B₂Cu₂SSe₃ in P1
functional: MACE-MPA-0+D3(BJ) (machine-learned potential)
Hill-averaged shear modulus G_H: 37.13 GPa
Young's modulus (Voigt–Reuss–Hill average): 99.29 GPa
highest Gamma-point phonon wavenumber of the calculated cell: 572.9 1/cm
configurational energy relative to the ordered C2 structure containing 50% unlike pairs: 3.156 meV/atom
VRH Poisson's ratio: 0.337
polycrystalline longitudinal sound velocity: 5.310 km s⁻¹

CdHfMgZn in Amm2
functional: r²SCAN
average DOS within approximately ±0.4 eV of the Fermi level: 0.366 states/eV per atom
total energy with respect to the Pmmm-ordered phase: -14.94 meV/atom

theta-aluminium oxide, sheared by +3.38% between the [100] and [010] axes
functional: HSE
remark: doubtful: the differences between the cells may be largely numerical noise or rounding
electron effective mass: 0.38 m₀

FeMn₄Ni₃ in Pmmm, -1% strain applied along the [010] axis
functional: GGA-PBEsol
net magnetic moment μ: 2.0 μB/atom

ZnGa2Se4 in Fd-3m
functional: AM05
calculated bandgap energy: 0.4 eV
measured: ZnGa2Se4 (phase not stated): band gap 2.2 eV (298 K, approximate value)

Cd₂Mg₃Te₆Zn in P-4m2
functional: r²SCAN
direction-averaged hole mass m_h (harmonic mean): 0.343 m₀

AgBi₂FS₃ in P2₁/m
functional: r²SCAN
mean atomic volume: 22 Å3/atom

IrMn in P4/mmm
functional: BEEF-vdW
average DOS within approximately ±0.4 eV of the Fermi level: 1.097 states/eV per atom
maximum local spin moment: 2.579 μ_B
MCA energy (positive for easy-axis anisotropy): 0.814 meV/atom
magnetocrystalline anisotropy energy per unit volume (positive values favor an easy axis): 9.696 MJ/m³
atomic orbital magnetic moment (most magnetic element): 0.082 μ_B

zinc-blende gallium mononitride in F-43m
functional: DFT-LDA
direction-averaged hole mass m_h (harmonic mean): 0.362 m₀
measured: GaN (wurtzite, P63mc): hole mass 0.8 m_e

Cd₃MnS₂Se₂ in R-3m
functional: r²SCAN
net magnetic moment μ: 0.6 μB/atom

La₃MgO in Pm-3m, +2% strain applied along the [001] axis
functional: DFT-LDA
average DOS within approximately ±0.2 eV of the Fermi level: 0.817 states/eV per atom

alpha-cristobalite silicon(IV) oxide in P4₁2₁2
functional: rMS-RPBEl
mean atomic volume: 16 Å3/atom
measured: volume 14.27 Å³/atom (diffraction)

CoFe₇ in Fm-3m
functional: HSE
remark: doubtful; without LO-TO splitting
ω_max(Γ): 313 1/cm

CuNi₂Se₄ in C2/m
functional: GGA-PBEsol
mean atomic volume: 17 Å3/atom

InN₂PbTi₄ in P-6m2
functional: r²SCAN
lattice parameter along the a axis: 3.168 Å
lattice constant c: 13.69 Å
mass density: 7.555 g/cm^3
avg. NN distance r_NN: 2.328 Å
minimum first-shell distance around N: 2.102 Å
maximum distance from N to its first-shell neighbors: 2.104 Å

CoGeLaN in P4/nmm
functional: PET-OMat-S (machine-learned potential)
formation energy: -0.9 eV/atom

Al₂Ba₃In₄ in C2/m, P = 1.5 GPa
functional: GGA-PBEsol
mean atomic volume: 30 Å3/atom

Ag₃AsSe₄ in P-43m
functional: PET-MAD-S 1.6 (machine-learned potential)
remark: without LO-TO splitting
ω_max(Γ): 238 1/cm

B₂C₂La₃N₂ in C2/m, +0.5% equibiaxial strain in (100)
functional: r²SCAN
lattice parameter along the a axis: 13.02 Å
lattice parameter b: 3.825 Å
lattice constant c: 6.713 Å
mass density: 5.649 g/cm^3
avg. NN distance r_NN: 1.802 Å
minimum first-shell distance around La: 2.577 Å

manganese monosulfide in P4₂/mnm, P = 5 GPa
functional: GGA-PBEsol
mean atomic volume: 18 Å3/atom
measured: MnS (F-43m) at ambient pressure: volume 21.95 Å³/atom (diffraction)

KFeSe2 in C2/c, +0.75% biaxial strain in the (001) plane
functional: GGA-PBEsol
mean atomic volume: 26 Å3/atom

Hf₃Ni₄V in P4/mmm
functional: GGA-PBEsol
remark: without LO-TO splitting
ω_max(Γ): 233 1/cm

Cl₈Hg₂PdRb₂ in C2/m
functional: SCAN+rVV10
electron effective mass: 1.72 m₀

InPt₂Zr in Pm-3m
functional: PET-OMAD-S (machine-learned potential)
Hill-averaged shear modulus G_H: 30.89 GPa
Young's modulus (Voigt–Reuss–Hill average): 85.99 GPa
highest Gamma-point phonon wavenumber of the calculated cell: 237.4 1/cm
total energy with respect to the Fm-3m-ordered phase: 35.81 meV/atom
VRH Poisson's ratio: 0.392
polycrystalline longitudinal sound velocity: 3.570 km s⁻¹